Computed values

formula	symmetry	case	functional	remark	result	lab value
BiAuCa₂	Fm3̄m	-0.75% isotropic strain within the (001) plane	PET-OMat-S (machine-learned potential)	without LO-TO splitting	top zone-centre optical mode 168 cm⁻¹	-
HfMoV4	F-43m	-	TM	-	cell volume per atom 15 A^3/atom	-
delafossite PdCoO2	R-3m	+1.5% uniaxial strain along [0001], other dimensions held	r2SCAN	-	minimum optical phonon frequency ω_min at the Γ point (imaginary modes negative) 159.2 cm⁻¹; phonon contribution to the basal-plane electrical resistivity at room temperature 3.496 μΩ·cm; ρc (phonon-limited, 300 K) 873.2 μΩ·cm; λep 0.061; electron mean free path λ (300 K) 45.63 nm	unstrained PdCoO2 (R-3m): resistivity 1070 μΩ cm (single crystal, along c, 300 K); unstrained PdCoO2 (delafossite, R-3m): resistivity 2.6 μΩ cm (in the basal plane, 300 K, transport)
ordered CdSnP₁.₅Sb₀.₅	C2	+4.5% isotropic strain within the (010) plane	HISS	-	calculated minimum vertical band gap 0.767 eV; ΔE vs. the undeformed cell 28.25 meV per atom; half-trace of the in-plane stress tensor (compression negative) 3.574 GPa	-
LiYLa₄S₈	I4̄	-	r2SCAN	-	ΔHf -2.4 eV/atom	-
PtTaSe₃Te	Cm	-1.2% isotropic strain within the (100) plane	r2SCAN+D3(BJ)	-	longest Ta–neighbour distance in the first coordination sphere 3.032 Å; perpendicular strain ε⊥ along the (100) normal 1.251 %	-
rock salt ScSe	Fm3̄m	+1.5% isotropic strain within the (110) plane	HSE06	without LO-TO splitting	top zone-centre optical mode 247 cm⁻¹	-
AsSeCl	P3m1	at 4 GPa	rVV10	-	minimum optical phonon frequency ω_min at the Γ point (imaginary modes negative) 119.2 cm⁻¹	-
LaTaO4	P2/c	-	PBEsol	-	G_VRH 63.32 GPa; Young's modulus E in the Hill approximation 166.2 GPa; VRH Poisson's ratio 0.312; longitudinal sound speed in the polycrystalline material 5.442 km/s; polycrystalline transverse sound velocity 2.843 km/s	-
GaCuNiSr	R3m	-	PBEsol	-	ρ0λ averaged over transport directions 11.29 10⁻¹⁶ Ω m²; ρλ perpendicular to the c-axis 8.570 10⁻¹⁶ Ω m²; c-axis resistivity scaling figure of merit (ρ0λ) 30.89 10⁻¹⁶ Ω m²; VRH Poisson's ratio 0.302; longitudinal sound speed in the polycrystalline material 4.245 km/s; polycrystalline transverse sound velocity 2.262 km/s	-
NiWTi₂	P4/mmm	-	r2SCAN	-	electrical resistivity at 300 K 25 μΩ·cm	-
IrRuZrSi₂	I4̄m2	-	SevenNet-0 (machine-learned potential)	-	ΔHf -0.9 eV/atom	-
Ag₂MgBaSi	I4̄m2	-	SCAN	-	electronic density of states near the Fermi level (within about 0.2 eV) 0.383 states/eV per atom	-
GaPtV	P6̄2m	-	BEEF-vdW	doubtful	ΔHf -0.4 eV/atom	-
ordered Ga₀.₂₅Al₀.₇₅N	R3m	in the InAl₃N₄ lattice	PBE0-1/3	-	calculated minimum vertical band gap 5.117 eV	Ga0.25Al0.75N (alloy, wurtzite, P63mc): band gap 5.25 eV (film, 300 K, deep-UV photoluminescence)
LaTi2Ir2	I4/mmm	-	HSE06	-	calculated bandgap energy 0.0 eV	-